Crystal	Space group	Case	experimental value	Theory	Result
NbZr2C3	C2/m	-	-	DFT (r2SCAN)	G 191 GPa; Young's modulus 460 GPa
Ni31GeO32	Pm-3m	-	-	r²SCAN+U	net spin moment 0.0 μ_B/atom
Bi2Ti2O7	Cc	neutral Ti vacancy	-	DFT (r2SCAN)	net magnetic moment of the vacancy supercell relative to the pristine supercell 0.00 μ_B
YAsO4	P4/nbm	-	-	a search for surface states (r²SCAN)	surface band gap (semilocal DFT) 4.24 eV
SnSe	Cmcm	-	SnSe (Pnma): band gap 0.88 eV (polycrystal, 95% dense, UV-Vis-NIR reflectance)	hybrid DFT (HSE06)	theoretical band gap 0.7 eV
AlAuBe2Te4	I-42m	-	-	HSE06+D3	average volume per atom 25 A^3/atom
CoNi3Si8	I4/mmm	-	-	DFT (r2SCAN)	enthalpy of formation -0.4 eV atom⁻¹
CdSe2O5	C2/c	-	-	hybrid DFT (HSE06)	theoretical minimum vertical gap between the valence and conduction bands 4.71 eV; theoretical SOC-corrected band gap 4.59 eV